Computed values

We ran DFT (PBEsol) on a neutral thallium vacancy (VTl) (3-fold site) in Tl2CuAsO4 (P21) (32-atom cell, from the pure elements) and found that its formation energy is 1.76 eV.
When the In4GaAs2Sb3(010) surface (Imm2) (8.9 Å film) is calculated with DFT (PBEsol), the electron affinity is 4.25 eV.
We ran HSE06 hybrid DFT on the BaAuGa2(001) surface (Cmcm) (10.8 Å film) and found that its work function is 3.09 eV.
When BaCo2Ga5 (Immm) is calculated with r2SCAN+rVV10, the volume is 18.3 Å³ per atom.
We ran PET-MAD-S 1.6 (machine-learned potential) on Pb substituting for In (next to 1 As and 3 Sb) in In3Ga2AsSb4 (P1) (1 in 9) and found that its substitution energy is 0.93 eV.
We ran r2SCAN-L on the (111) surface of ceria (CeO2) (Fm-3m) (9.3 Å film) and found that its calculated smallest direct gap is 1.971 eV. In the lab, bulk CeO2 (cubic fluorite, Fm-3m) shows a smallest direct gap of 3.27 eV (powder, UV-vis absorption).
When Hg4ZnSe2Te3 (Imm2) is calculated with PET-MAD-S 1.6 (machine-learned potential) (remark: without LO-TO splitting), the highest zone-center phonon is 183 cm⁻¹.
When the (11-20) surface of AuCuSnBi (P3m1) (6.5 Å film) is calculated with r2SCAN meta-GGA, the surface energy is 0.65 J/m².
We ran WC on the trigonal Te(0001) surface (11.9 Å film) and found that its electron affinity is 5.08 eV. When Te (P3121) is measured, the electron affinity is 4.44 eV (298 K).
We ran revM11 on germanium incorporated on the oxygen sublattice (GeO) (4-fold site) in BaZrO3 (I4/mcm) (1 in 24) (remark: doubtful) and found that its calculated widest gap near the Fermi level is 6.697 eV. When undoped BaZrO3 (perovskite, Pm-3m) is measured, the band gap is 5.0 eV (powder, optical spectroscopy).
We ran HSE06 hybrid DFT on SrTlO2Br (P21/m) and found that its calculated band gap is 3.24 eV.
We ran DFT (PBEsol) on Al2SiS (I-42d) and found that its elastic constant C33 is 103.1 GPa, its elastic constant C44 is 42.52 GPa, its Poisson's ratio (Hill average) is 0.294, its longitudinal speed of sound in a polycrystal is 7.177 km/s, its transverse speed of sound in a polycrystal is 3.877 km/s and its elastic Debye temperature is 462.8 K.
We ran r2SCAN-L on hafnium incorporated on the manganese sublattice (HfMn) in Heusler Co2MnGa (25% Hf) and found that its density of states within about 0.4 eV of the Fermi level is 0.595 states/eV per atom, its spin polarisation near the Fermi level is 45.52 %, its net spin moment of the cell is 13.43 μB and its largest spin moment on one atom is 2.947 μB.
We ran optB86b-vdW on barium incorporated on the potassium sublattice (BaK) in a sheet of KOsOBr4 (1 in 4) (remark: doubtful) and found that its work function is 6.34 eV.
We ran HSE06 hybrid DFT on indium incorporated on the aluminum sublattice (InAl) (site 2 of 3) in Ti2Cu3Al3 (Pmmm) (1 in 12) and found that its density of states within about 0.4 eV of the Fermi level is 0.541 states/eV per atom.
We ran HSE12s on the Zr2Co2Cu(100) surface (P4/mbm) (13.2 Å film) (remark: doubtful: it includes the strain energy of another functional's geometry) and found that its surface energy is 2.01 J/m².